We ran r2SCAN+D3(BJ) on C2F6Hg2O6Se2 (space group P-1) (at 1.5 gigapascals) and found that its atomic volume is 14.2 A^3/atom.
When RbCdSbCl6 (space group P312) (+2.4% biaxial strain in the (0001) plane) is calculated with HSE06, the atomic volume is 34.0 A^3/atom.
We ran mBEEF on cubic Laves phase Cr2Nb (at 1.5 gigapascals) and found that its atomic volume is 13.3 A^3/atom. In experiments on Cr2Nb (Fd-3m) at ambient pressure, the volume is 14.13 Å³/atom (diffraction).
When IrO2 (space group P42/mnm) is calculated with r2SCAN, the atomic volume is 10.6 A^3/atom. When it is measured, the volume is 10.68 Å³/atom (diffraction).
We ran r2SCAN on W3MoO12 (space group Pmm2) and found that its atomic volume is 14.0 A^3/atom.
When SnDy4SiS2 (space group I-4m2) is calculated with HSE06 (remark: doubtful: the cell may not be fully relaxed), the atomic volume is 24.6 A^3/atom.
We ran r2SCAN on Ru5Co3 (space group Im-3m) and found that its atomic volume is 13.5 A^3/atom.
We ran PBEsol on the vanadium cobalt iridium silicide V2CoIrSi2 (space group P-4m2) (uniaxially strained by +1% along [110]) and found that its atomic volume is 14.3 A^3/atom.
We ran PBEsol on the Ti-Nb-Cu compound Ti3NbCu3 (space group R3m) and found that its atomic volume is 14.7 A^3/atom.
We ran MACE-MPA-0 (machine-learned potential) on Tl5AgO2Te (space group P4/mmm) and found that its atomic volume is 30.8 A^3/atom.
We ran HSEsol on B2 lanthanum monoantimonide and found that its atomic volume is 30.0 A^3/atom. Experimentally, LaSb (Fm-3m) has a volume of 33.93 Å³/atom (diffraction).
When Nb8Mn (space group I4/mmm) is calculated with PBEsol, the atomic volume is 16.7 A^3/atom.
We ran PBEsol on the Y-Ag-In-Ga compound Y4Ag2InGa (space group R-3m) and found that its atomic volume is 23.5 A^3/atom.
When W4BC (space group P2/c) (+1.5% biaxial strain in the (100) plane) is calculated with CHGNet 0.3.0 (machine-learned potential), the atomic volume is 13.2 A^3/atom.
We ran r2SCAN on the palladium boride Pd2B (space group Pnnm) ((001) biaxial strain, ε = +0.75%) and found that its atomic volume is 12.8 A^3/atom. When unstrained Pd2B (Pnnm) is measured, the volume is 12.47 Å³/atom (diffraction).
When ZnTi2O4 (space group Fd-3m) is calculated with BEEF-vdW (remark: doubtful: the cells may be in different spin or electronic states, so their differences needn't come from the stated change), the atomic volume is 11.2 A^3/atom.